Task: estimate the HSEsol result for I1 Li1 O3 (P63).
Answer: static dielectric constant 7.6
In experiments on I1 Li1 O3 (P63), the static permittivity is 6.6 (for longitudinal-wave transducer element).

Task: estimate the vdW-DF-cx result for m-Li2ZrO3.
Answer: volume 10.1 Å³ per atom

Task: estimate the r²SCAN+rVV10 result for cubic Laves phase HfV2 (remark: in the listed cell's axes, as a mean over any domains of the calculated I4_122 structure).
Answer: elastic constant C11 177 GPa, elastic constant C12 95.6 GPa, elastic constant C13 95.6 GPa, elastic constant C33 177 GPa, elastic constant C44 27.8 GPa and elastic constant C66 27.8 GPa
Experiment gives it a C11 of 128 GPa (Laves C15, 200 K), a C12 of 102 GPa (Laves C15, 200 K) and a C44 of 17 GPa (Laves C15, 200 K).

Q: What does r²SCAN0 give for δ-NbNi3?
A: The volume is 11.7 Å³ per atom.
In the lab, it shows a volume of 12.44 Å³/atom (diffraction).

Task: estimate the vdW-DF3-opt2 result for As2 Mn2 Zn1 (P-3m1).
Answer: lattice constant a 3.894 Å and lattice constant c 6.633 Å
Experiment gives it a = 4.099, c = 6.572 Å (diffraction).

Task: estimate the PET-OMat (a learned potential that was trained on PBE), at its own relaxed structure and not DFT's result for Cu2NiSn (Fm-3m).
Answer: volume 13.9 Å³ per atom
In the lab, it shows a volume of 13.26 Å³/atom (diffraction).

Task: estimate the BLYP result for anatase (TiO2).
Answer: lattice constant a 3.819 Å and lattice constant c 9.840 Å
As measured, it has a = 3.785, c = 9.514 Å (diffraction).

Task: estimate the PBE+D3 result for Cr2 O4 Zn1 (Fd-3m).
Answer: lattice constant a 8.330 Å
When it is measured, a = 8.3 Å (spinel).

Task: estimate the r²SCAN0 result for RTA (RbTiO(AsO4)) (remark: of the electrons alone, at long wavelengths).
Answer: refractive index 1.78 and birefringence 0.0787
When RbTiO(AsO4) (Pna21) is measured, the refractive index is 1.8476 (single crystal, at 532 nm, least principal value, 293 K) and the size of the birefringence is 0.0782 (at 1064 nm).

Task: estimate the HSE06 result for B6 La1 (Pm-3m).
Answer: computed band gap 0.00 eV

Q: What does SCAN give for 3C-SiC?
A: The computed least direct gap is 5.06 eV.
Experiment gives it a smallest direct gap of 6.0 eV (3C, 298 K).

Task: estimate the rev-vdW-DF2 result for γ-Ge3N4.
Answer: isotropic shear modulus 162 GPa, isotropic Young's modulus 390 GPa, isotropic Poisson's ratio 0.203, elastic constant C11 358 GPa, elastic constant C12 149 GPa and elastic constant C13 149 GPa
Experimentally, it has a shear modulus of 188 GPa (laser ultrasonics).

Task: estimate the PBE0 result for Cs1 I3 Sn1 (Pnma) (at the r2SCAN+rVV10 geometry) (remark: it relaxed far from the starting structure).
Answer: computed band gap 1.63 eV

Q: What does r²SCAN+rVV10 give for Cl4 W1 (C2/m)?
A: The lattice constant a is 11.727 Å, the lattice constant b is 6.435 Å, the lattice constant c is 8.112 Å and the cell angle β is 131.33 degrees.
When it is measured, a = 11.782, b = 6.475, c = 8.062 Å (single crystal, single-crystal X-ray diffraction, on the paper's own axes).

Q: What does r²SCANh give for Sr2CuO2Br2 (I4/mmm)?
A: The spin moment of Cu is 0.62 μB.

Q: What does PET-OMat (a learned potential that was trained on PBE), at its own relaxed structure and not DFT's give for B20 PtAl (P213)?
A: The formation energy is -1.05 eV per atom.
When it is measured, the formation enthalpy is -47.95 kcal/mol (298 K).